DFT results

| formula | space group | case | method | remark | theoretical energy band gap [eV] | measured |
|---|---|---|---|---|---|---|
| Sr2Pd4As2SbP | P4mm | +0.8% biaxial strain in the (100) plane | PBEsol | - | 0.00 | - |
| Ga4Al2As5Sb | Pm | - | PBEsol | doubtful: the gap is so narrow that the bands may be crossed or inverted | 0.14 | - |
| RuPdNiSi6 | P3m1 | - | PW91 | - | 0.00 | - |
| Mg2CuZnO4 | R3m | - | HSE03 | - | 0.00 | - |
| RuSi2 | I4/mmm | on the lattice of RuAl2 | AM05 | - | 0.00 | - |
| In2AlGaSSe3 | P3m1 | - | LDA | - | 0.45 | - |
| Ge2SSe | P21/m | -0.75% [010] uniaxial strain | GW (G₀W₀@PBE) | - | 1.23 | unstrained Ge2SSe (alloy, Pnma): band gap 1.28 eV (optical absorption) |
| PbHfO3 | P4mm | - | HSE06@PBE | - | 3.27 | PbHfO3 (perovskite, Pbam): band gap 3.4 eV (optical measurement) |
| HfAlC2 | P4/mmm | - | PBE | - | 0.00 | - |
| tetragonal BaTiO3 | P4mm | -4.5% [001] uniaxial strain | GW (G₀W₀@LDA) | - | 3.25 | unstrained BaTiO3 (P4mm): band gap 3.1 eV (single crystal) |
| Al3P2As | P3m1 | shear strain of +4.5% between the [1-100] and [11-20] directions | PBE0 | - | 2.46 | - |
| HfZrO4 | P-4m2 | +3.6% uniaxial deformation along [001], cell otherwise fixed | HSE06@PBE | - | 6.39 | - |
| MgSnSeTe | P-6m2 | - | rev-vdW-DF2 | - | 0.00 | - |
| ZnIn2SnO6 | P-6m2 | at 10 GPa | HSE06 | - | 0.33 | - |
| La2Zr2O7 | Fd-3m | -3% uniaxial strain along [110], other dimensions held | PBEsol | - | 3.74 | - |
| Rb2SiF6 | Fm-3m | - | HSE06@PBE | - | 9.58 | - |